DFT results

Compound & Symmetry & Case & Theory & Result & experiment \\
\hline
3R-CuGaO2 & - & under biaxial strain of +1% in the (0001) plane & PBEsol & lattice parameter a 3.004 angstrom; unit-cell parameter c 17.07 angstrom; mass density 6.174 g/cm^3; average nearest-neighbor distance 1.883 angstrom; shortest O–neighbor distance in the first coordination shell 1.844 angstrom; longest O–X distance (X = first-shell neighbor) 2.002 angstrom & unstrained CuGaO2 (R-3m): density 6.034 g/cm³ (X-ray); unstrained CuGaO2 (R-3m): a = 3.028, c = 17.112 Å (diffraction) \\
Pt2Al3 & P-3m1 & - & PBEsol & lattice parameter a 4.203 angstrom; unit-cell parameter c 5.187 angstrom; mass density 9.857 g/cm^3; average nearest-neighbor distance 2.515 angstrom; shortest Pt–neighbor distance in the first coordination shell 2.500 angstrom; longest Pt–X distance (X = first-shell neighbor) 2.968 angstrom & a = 4.209 Å (hexagonal); Pt2Al3 (phase not stated): density 9.862 g/cm³ (phase stable below 1794 K, X-ray) \\
tetragonal Pt2Si & - & - & PBEsol & lattice parameter a 3.930 angstrom; unit-cell parameter c 5.940 angstrom; mass density 15.14 g/cm^3; average nearest-neighbor distance 2.463 angstrom; shortest Pt–neighbor distance in the first coordination shell 2.463 angstrom; longest Pt–X distance (X = first-shell neighbor) 2.970 angstrom & a = 3.933, c = 5.91 Å, density 16.268 g/cm³ (X-ray) \\
chalcopyrite CuInTe2 & - & at 1.5 GPa & PBEsol & lattice parameter a 6.127 angstrom; unit-cell parameter c 12.28 angstrom; mass density 6.249 g/cm^3; average nearest-neighbor distance 2.595 angstrom; shortest Cu–neighbor distance in the first coordination shell 2.530 angstrom; longest Cu–X distance (X = first-shell neighbor) 2.530 angstrom & CuInTe2 (chalcopyrite, I-42d) at ambient pressure: density 6.1 g/cm³; CuInTe2 (tetragonal, I-42d) at ambient pressure: a = 6.179, c = 12.36 Å \\